Simulation summary

Task: estimate the PBEsol result for AlWO4 (C2/m) (ε_biax = -1% in the (010) plane) (remark: without LO-TO splitting).
Answer: highest zone-center phonon frequency 896 cm-1

Task: estimate the PBEsol result for BiSbIn2O6 (Pmn21) (+1% uniaxial strain along [001]) (remark: without LO-TO splitting).
Answer: highest zone-center phonon frequency 555 cm-1

Task: estimate the PBEsol result for CaAgPO4 (I-4) (remark: without LO-TO splitting).
Answer: highest zone-center phonon frequency 985 cm-1

Task: estimate the r²SCAN result for MgTe (F-43m) (remark: without LO-TO splitting).
Answer: highest zone-center phonon frequency 239 cm-1
In the lab, MgTe (phase not stated) shows a zone-centre TO phonon of 235 cm⁻¹ (300 K, Raman spectroscopy).

Q: What does HSE06 give for La2Ni3Ge (P-6m2) (+1% biaxial strain in the (0001) plane, other dimensions held) (remark: without LO-TO splitting)?
A: The highest zone-center phonon frequency is 216 cm-1.

Task: estimate the r²SCAN result for ZnO (P3m1) (under biaxial strain of +2.4% in the (0001) plane, other dimensions fixed) (remark: without LO-TO splitting).
Answer: highest zone-center phonon frequency 529 cm-1
In experiments on ZnO (P63mc), the highest zone-centre phonon is 552 cm⁻¹ (the silent B1 mode, at 10 K, by inelastic neutron scattering, on a single crystal).

Task: estimate the PBEsol result for PbMgSeTe (R3m) (remark: without LO-TO splitting).
Answer: highest zone-center phonon frequency 202 cm-1

Q: What does HSE06 give for Au2Cs3I (Immm) (-1% strain applied along the [001] axis) (remark: without LO-TO splitting)?
A: The highest zone-center phonon frequency is 71 cm-1.

Q: What does r²SCAN give for CoRbSe2 (I-4m2) (remark: without LO-TO splitting)?
A: The highest zone-center phonon frequency is 301 cm-1.

Q: What does HSE06 give for WMnMoAl (F-43m) (on the lattice of WMnFeAl) (remark: without LO-TO splitting)?
A: The highest zone-center phonon frequency is 425 cm-1.

Q: What does PBEsol give for CuBOSe (Cc) (at 1.5 GPa) (remark: without LO-TO splitting)?
A: The highest zone-center phonon frequency is 1140 cm-1.

Q: What does r²SCAN give for AlZn3Ni4 (I4/mmm) (remark: without LO-TO splitting)?
A: The highest zone-center phonon frequency is 336 cm-1.

Q: What does PBEsol give for Al2InP2Sb (P3m1) (remark: without LO-TO splitting)?
A: The highest zone-center phonon frequency is 403 cm-1.

Task: estimate the HISS result for Ba2C2Te (C2/m) (remark: without LO-TO splitting).
Answer: highest zone-center phonon frequency 1982 cm-1

Q: What does PBEsol give for TaGaO4 (F-43m) (remark: without LO-TO splitting)?
A: The highest zone-center phonon frequency is 1039 cm-1.

Task: estimate the r²SCAN result for C (Fd-3m) (-2.4% uniaxial strain along [111]) (remark: without LO-TO splitting).
Answer: highest zone-center phonon frequency 1396 cm-1
Measurements on unstrained C (diamond, Fd-3m) find a highest zone-centre phonon of 1333 cm⁻¹ (single crystal, confocal micro-Raman).

Task: estimate the PBEsol result for AlSc2N3 (P-3m1) (remark: without LO-TO splitting).
Answer: highest zone-center phonon frequency 698 cm-1

Task: estimate the MACE-MPA-0 (machine-learned potential) result for ZnCdPbMgTe4 (P2/m) (lattice fixed to that of MgPbCdSnTe4) (remark: without LO-TO splitting).
Answer: highest zone-center phonon frequency 242 cm-1

Q: What does PBEsol give for ordered PbMgS1.5Se0.5 (R-3m) (remark: without LO-TO splitting)?
A: The highest zone-center phonon frequency is 320 cm-1.

Task: estimate the rVV10 result for TiNBr (R-3m) (remark: without LO-TO splitting).
Answer: highest zone-center phonon frequency 592 cm-1

Task: estimate the r²SCAN result for CdZn2S2Se (C222) (remark: without LO-TO splitting).
Answer: highest zone-center phonon frequency 317 cm-1

Task: estimate the vdW-DF3-opt1 result for antifluorite Mg2C (ε_biax = -1.5% in the (001) plane) (remark: without LO-TO splitting).
Answer: highest zone-center phonon frequency 431 cm-1

Task: estimate the PBEsol result for Zn5STe4 (R3m) (+3.38% shear strain between [11-20] and [0001]) (remark: without LO-TO splitting).
Answer: highest zone-center phonon frequency 303 cm-1

Q: What does r²SCAN give for ScInAg2Se3S (P1) (remark: without LO-TO splitting)?
A: The highest zone-center phonon frequency is 342 cm-1.